Calculated properties

PBEsol run on BaAl4 [I4/mmm] finished: D(E) averaged from about 0.2 eV below to about 0.2 eV above E_F = 0.268 states/eV per atom
SCAN run on LaFeO3 [R-3c], at 3 GPa finished: D(E) averaged from about 0.2 eV below to about 0.2 eV above E_F = 0.311 states/eV per atom, spin polarisation in the vicinity of the Fermi level = -46.81 %, largest single-site spin moment (m_max) = 3.505 Bohr magnetons [experiment: LaFeO3 (Pnma) at ambient pressure: ordered moment = 4 μB (for Fe, 290 K, neutron powder diffraction)]
PBE+D3 run on InGaAsSb [P3m1], -3.6% biaxial strain in the (0001) plane, other dimensions held finished: D(E) averaged from about 0.2 eV below to about 0.2 eV above E_F = 0.147 states/eV per atom
RPBE run on hexagonal NbSi2 finished: D(E) averaged from about 0.2 eV below to about 0.2 eV above E_F = 0.387 states/eV per atom
vdW-DF2 run on NbTi5C2N2 [C2] finished: D(E) averaged from about 0.2 eV below to about 0.2 eV above E_F = 0.698 states/eV per atom
r2SCAN run on AuHgH3 [Pm-3m] finished: D(E) averaged from about 0.2 eV below to about 0.2 eV above E_F = 0.381 states/eV per atom
optB88-vdW run on Pt2NiSi6 [Immm] finished: D(E) averaged from about 0.2 eV below to about 0.2 eV above E_F = 0.293 states/eV per atom
PBEsol run on LiVTe2 [R-3m] finished: D(E) averaged from about 0.2 eV below to about 0.2 eV above E_F = 0.972 states/eV per atom, mean Fermi velocity ⟨v_F⟩ = 1.124 10⁵ m/s, spin polarisation in the vicinity of the Fermi level = 95.54 %, largest single-site spin moment (m_max) = 2.050 Bohr magnetons